Calculated properties

With DFT-r2SCAN, we obtain for rhombohedral SnSr4Se5 [R-3m] a cell volume per atom of 30 Å³/atom. Calculations on hexagonal BiAgPb [P63mc] with DFT-HSE06 yield a cell volume per atom of 28 Å³/atom. With MACE-MPA-0 (machine-learned potential), we obtain for hexagonal GaNiLu [P-6m2] a cell volume per atom of 18 Å³/atom. Calculations on monoclinic ZrHfCa2O6 [C2/m] with HISS+SOC yield a cell volume per atom of 12 Å³/atom. With DFT-HSE06, we obtain for antiperovskite PbSr3O a cell volume per atom of 28 Å³/atom. As measured, it has a volume of 27.32 Å³/atom (diffraction). Calculations on trigonal ZnBeSe2 [P3m1] with DFT-PBEsol yield a cell volume per atom of 20 Å³/atom. Calculations on rhombohedral Zn4MgSe2Te3 [R3m] (+2% uniaxial strain parallel to [1-100]) with DFT-PBEsol yield a cell volume per atom of 27 Å³/atom. With DFT (LDA), we obtain for cubic InAuMg [F-43m] a cell volume per atom of 21 Å³/atom.